Computed values

Calculations on Ge₃Sc₂Se₃Te₃ (space group No. 12) with GGA-PBE yield a volume per atom of 26.3 Å3/atom.

With r2SCAN meta-GGA, we obtain for CdSnPbBr₆ (space group No. 149) (at a pressure of 8 GPa) a volume per atom of 28.1 Å3/atom.

With PET-OMat-S (machine-learned potential), we obtain for sodium yttrium oxide (space group No. 166) a volume per atom of 14.1 Å3/atom. Measurements on NaYO2 (C2/c) find a volume of 13.62 Å³/atom (diffraction).

With MACE-MPA-0 (machine-learned potential), we obtain for CaGeSn₂O₆ (space group No. 123) a volume per atom of 13.4 Å3/atom.

Calculations on Au₃Ag₂Cu₂Al₂ (space group No. 156) (at a pressure of 6 GPa) with GGA-PBEsol yield a volume per atom of 14.6 Å3/atom.

With MACE-MPA-0+D3(BJ) (machine-learned potential), we obtain for Ga₂TeSe (space group No. 156) (uniaxially strained by +0.8% along [112̄0]) a volume per atom of 27.0 Å3/atom.

With MACE-MPA-0 (machine-learned potential), we obtain for HfOs (space group No. 221) (under biaxial strain of -2% in the (111) plane) a volume per atom of 16.8 Å3/atom. As measured, unstrained HfOs (Pm-3m) has a volume of 16.99 Å³/atom (diffraction).

With GGA-PBE, we obtain for ZrSnO₄ (space group No. 65) a volume per atom of 12.8 Å3/atom.

Calculations on barium nonahydridorhenate (space group No. 194) with DFT-LDA yield a volume per atom of 9.5 Å3/atom.

Calculations on AlIn (space group Fd-3m) with GGA-PBE yield a volume per atom of 22.3 Å3/atom.

Calculations on Ge₃Si₅ (space group No. 8) (uniaxially strained by -1.5% along [100]) with GGA-PBEsol yield a volume per atom of 20.8 Å3/atom.

Calculations on V₂W₅N₇ (space group No. 38) with GGA-PBE yield a volume per atom of 9.9 Å3/atom.

With PBE+D3(BJ), we obtain for 1T-HfS2 (space group P-3m1) a volume per atom of 21.5 Å3/atom.

With PET-OMat-S (machine-learned potential), we obtain for IrNi₃Ge₂Si₂ (space group No. 6) (under biaxial strain of +3% in the (100) plane) a volume per atom of 14.0 Å3/atom.

With r2SCAN meta-GGA, we obtain for zinc-blende CdTe (space group F-43m) (+1.2% uniaxial strain along [110]) a volume per atom of 35.4 Å3/atom. In experiments on unstrained CdTe (F-43m), the volume is 34.01 Å³/atom (diffraction).

With DFT-LDA, we obtain for GeSi₃O₈ (space group No. 12) (uniaxially strained by +2% along [001]) a volume per atom of 8.1 Å3/atom.